| formula | symmetry | system | functional | result | experimental value |
|---|---|---|---|---|---|
| chalcopyrite MgSiN2 | I-42d | at 2.5 GPa | HSE06@PBE | calculated E_gap 4.78 eV | MgSiN2 (wurtzite-type superstructure, orthorhombic, Pna21) at ambient pressure: band gap 5.6 eV (powder, X-ray absorption and emission spectroscopy) |
| ZrFe6Ge6 | P6/mmm, hexagonal | +1.2% biaxial strain in the (11-20) plane | r²SCAN | mean density of states in a window of roughly ±0.4 eV centred on EF 0.476 states/eV per atom; electron spin polarization in an energy window around EF -19.12 %; max. atomic spin moment ms 2.575 μ_B; E_strain 3.613 meV/atom; average in-plane stress (tensile positive) 3.414 GPa | unstrained ZrFe6Ge6 (P6/mmm): ordered moment 1.96 μB (for Fe, 2 K, powder neutron diffraction) |